With DFT-HSE06, we obtain for Hf11CaRb2N16 [P2/m] a calculated band gap of 0.75 eV. Calculations on ThNF [R-3m] with an optimally tuned hybrid with spin-orbit coupling yield a calculated band gap of 3.56 eV. Measurements on ThNF (R-3m) find a band gap of 3.0 eV (approximate experimental value). With DFT-r2SCAN, we obtain for BeZnS2 [P-4m2] a calculated band gap of 3.52 eV. Calculations on HfOsPt2 [P-3m1] with DFT-r2SCAN yield a calculated band gap of 0.00 eV. With HSE06+D3, we obtain for Nb6Mo3O38Se6 [Cm] a calculated band gap of 4.11 eV. Calculations on scheelite-type VErO4 with DFT-HSE06 (remark: 4f levels left out) yield a calculated band gap of 4.27 eV. Calculations on AlIr7 [Fm-3m] with DFT-r2SCAN yield a calculated band gap of 0.00 eV. With r²SCAN+rVV10, we obtain for Zr2Tl2N [P-3m1] a calculated band gap of 0.00 eV. With DFT-HSE06, we obtain for Pd3Cs2P2 [P-3m1] a calculated band gap of 0.00 eV. Calculations on Al2EuGe2 [P-3m1] with r²SCAN+rVV10 yield a calculated band gap of 0.00 eV. With r²SCAN+rVV10, we obtain for Nb8Ba3O13 [Cmmm] a calculated band gap of 0.00 eV. With DFT-HSE06, we obtain for LiMg6Zn2ScO10 [C2/m] a calculated band gap of 5.45 eV. Calculations on TlLaTe2 [R-3m] with r²SCAN+rVV10 yield a calculated band gap of 1.22 eV. Calculations on Eu2NF2 [P-3m1] with DFT-r2SCAN yield a calculated band gap of 0.00 eV. Calculations on InScO3 [Ibca] with DFT-r2SCAN yield a calculated band gap of 3.06 eV. Calculations on CrBeO4 [I-4] with DFT-HSE06 yield a calculated band gap of 4.09 eV. With r²SCAN+rVV10, we obtain for tetragonal scheelite VBiO4 a calculated band gap of 2.37 eV. With DFT-HSE06, we obtain for cristobalite-type BAsO4 a calculated band gap of 6.88 eV. Calculations on LiIrS2 [P-3m1] with r²SCAN+rVV10 yield a calculated band gap of 1.38 eV. With DFT-r2SCAN, we obtain for RuNb3 [Pm-3n] a calculated band gap of 0.00 eV. Calculations on Be4TeSe3 [I-42m] with DFT-HSE06 yield a calculated band gap of 3.09 eV. Calculations on ZnBeCaAs2 [P-3m1] with DFT-HSE06 yield a calculated band gap of 1.18 eV. With DFT-HSE06, we obtain for PtNa2H6 [Fm-3m] a calculated band gap of 4.61 eV. Calculations on half-Heusler CdLiAs [F-43m] with DFT-HSE06 yield a calculated band gap of 0.74 eV.